Computed values

- K3HCl2 in P-3m1: DFT-LDA volume 25.6 Å³/atom
- trigonal B₃P₂Sb in P3m1, no. 156: HSE calculated smallest direct gap 1.909 eV
- tetragonal Sb₂SnZn in I4̄2d, no. 122, under uniaxial strain of -2% in the [110] direction: GGA-PBEsol lowest optical phonon at the zone centre (negative if imaginary) 42.19 cm⁻¹
- chalcopyrite-type CuN₂P, under uniaxial strain of +1.6% in the [001] direction: HSE calculated band gap 3.48 eV
- 8H-ZnS in P63mc, -3.6% biaxial strain in the (10-10) plane, other dimensions held: HISS lowest optical phonon at the zone centre (negative if imaginary) 32.64 cm⁻¹
- triclinic AgAl₇ in P1̄, no. 2: GGA-PBEsol phonon-limited resistivity at 300 K 6.6 μΩ cm
- tetragonal CdCsLiSe₂ in I4̄m2, no. 119: GGA-PBEsol energy of formation -1.06 eV/atom
- monoclinic Ag₂S₃Si in Cc, no. 9, under uniaxial strain of -2% in the [010] direction: HSE calculated band gap 2.48 eV
- trigonal ordered LiBa₀.₅Ca₀.₅Sb in P3̄m1, no. 164: GGA-PBEsol bulk modulus 37 GPa
- RbLiSO4 in F-43m: GGA-PBEsol static permittivity 7.8
- LaRu2B2 in Fddd: SevenNet-l3i5 (machine-learned potential) energy of formation -0.54 eV/atom
- ScInAlN3 in P3m1, +2% biaxial strain in the (0001) plane: OFR2 volume 11.1 Å³/atom
- orthorhombic ordered Cd₀.₆Zn₀.₄Te in Imm2, no. 44: HSE12 calculated smallest direct gap 1.988 eV; vs observed: Cd0.6Zn0.4Te (alloy, F-43m): band gap 1.84 eV (film, 4.5 K, exciton photoluminescence plus binding energy)
- Bi2InSbTe6 in Cm: HSE06+D3(BJ) (remark: doubtful: it includes the strain energy of another functional's geometry) energy of formation -0.22 eV/atom
- rhombohedral As₂Cs₂HgNa₂ in R3̄m, no. 166: PBEsol+SOC lowest optical phonon at the zone centre (negative if imaginary) 29.10 cm⁻¹
- rhombohedral ordered ZnZr₀.₅Ti₀.₅O₃ in R3, no. 146: WC (remark: doubtful: it includes the strain energy of another functional's geometry) energy of formation -2.51 eV/atom
- trigonal Au₂In₂Sb in P3̄m1, no. 164, under uniaxial strain of -1.5% in the [112̄0] direction: r2SCAN+D4 density of states within about 0.2 eV of the Fermi level 0.372 states/eV per atom
- rhombohedral InO₃Sc in R3c, no. 161: GGA-PBEsol long-wavelength refractive index (mean over directions) 2.198, birefringence (extraordinary less ordinary index) -0.070
- monoclinic ordered Rb₀.₅Cs₀.₂₅K₀.₂₅AgS in C2/m, no. 12: GW (G0W0 from r2SCAN) calculated smallest direct gap 1.280 eV
- tetragonal GaGeMn in P4/nmm, no. 129, under uniaxial strain of -2.4% in the [100] direction: GGA-PBEsol lowest optical phonon at the zone centre (negative if imaginary) 90.80 cm⁻¹
- B2 MnNi in Pm3̄m, no. 221, under uniaxial strain of +1.5% in the [001] direction: r²SCAN net moment 2.40 μB/atom
- hexagonal NV₂Zn in P6₃/mmc, no. 194, at the lattice parameters of Ti₂ZnN: GGA-PBEsol density of states within about 0.2 eV of the Fermi level 0.674 states/eV per atom
- tetragonal NbRu₆Ti in P4/mmm, no. 123: HSE density of states within about 0.2 eV of the Fermi level 0.903 states/eV per atom
- triclinic Bi₅O₁₂SbW in P1, no. 1, under biaxial strain of +4.5% in the (010) plane: GGA-PBEsol (remark: without LO-TO splitting) top optical phonon 807 cm-1